Simulation summary

Tersoff (force field) gives ordered Ge₀.₂₅Si₀.₇₅ in R3m (biaxial ε∥ = -1%, (0001) plane) a volume of 20 Å3/atom.
optB88-vdW gives WHfS3Te in P-6m2 (remark: doubtful: it includes the strain energy of another functional's geometry) an enthalpy of formation of -0.9 eV/atom.
DFT-LDA gives Ti₂WHfO₈ in Pmmm (remark: doubtful) a N(E) within ~0.4 eV of EF of 0.440 states/eV per atom.
DFT (PBEsol) predicts that LuGaAl2O6 in R3 (+2.4% biaxial strain in the (10-10) plane) has a calculated direct gap Eg,dir of 3.258 eV.
Experimentally, MnSb (P63/mmc) has a volume of 21.26 Å³/atom (diffraction). DFT (PBEsol) gives NiAs-type MnSb in P63/mmc a volume of 19 Å3/atom.
In the lab, SiC (F-43m) shows a hole mass of 0.45 m_e (3C). PW91 gives 3C-SiC a directional harmonic mean hole mass ⟨1/mh*⟩⁻¹ of 0.500 m₀.
DFT (PBEsol) gives zincblende Sn₀.₅Ge₀.₅ a polycrystalline shear modulus in the Voigt-Reuss-Hill approximation of 28.09 GPa, an aggregate Young's modulus Y (VRH) of 69.85 GPa, a single-crystal elastic constant C11 of 72.32 GPa, a single-crystal elastic constant C12 of 31.91 GPa and a single-crystal elastic constant C44 of 35.02 GPa.
PBE0@PBE predicts that ordered Ga₀.₅Al₀.₅N in R3m (uniaxial strain ∥ [11-20]: -0.75%) has a calculated energy gap of 4.7 eV.